First-principles data

[SOGGA] scandium yttrium aluminum nitride Sc2YAl2N5 (R3m): volume = 10.6 Å^3/atom
[HSE06] AuCrS2 (R-3m), -1% biaxial strain in the (10-10) plane: volume = 19.2 Å^3/atom [measured: unstrained AuCrS2 (R3m): volume 18.78 Å³/atom (diffraction)]
[r2SCAN+rVV10] NaO3 (P21), +1% uniaxial strain along [001]: volume = 12.6 Å^3/atom [measured: unstrained NaO3 (Imm2): volume 13.33 Å³/atom (diffraction)]
[r²SCAN] Cs2Li4Br5Cl (I-42m), at 1 GPa: volume = 27.8 Å^3/atom
[r²SCAN] In5GaN6 (P2/m): volume = 12.1 Å^3/atom
[HSE06] calcium gallium aluminum sulfide CaGaAlS4 (P4/nbm): volume = 22.2 Å^3/atom
[AM05+U] Zn4SSe2Te (I-42m): volume = 22.2 Å^3/atom
[OFR2] gold copper vanadium telluride Au2CuVTe4 (P-42m): volume = 27.8 Å^3/atom
[r2SCAN+SOC] SrPtAuIn intermetallic (R3m): volume = 24.6 Å^3/atom
[PBEsol+D3(BJ)] ordered Zn0.6Hg0.4Te (R3m): volume = 29.4 Å^3/atom
[PBEsol] barium tin lead oxide Ba2Sn3PbO6 (P1): volume = 20.6 Å^3/atom
[PET-OMAD-S (machine-learned potential)] In2B3P5 (Imm2): volume = 15.8 Å^3/atom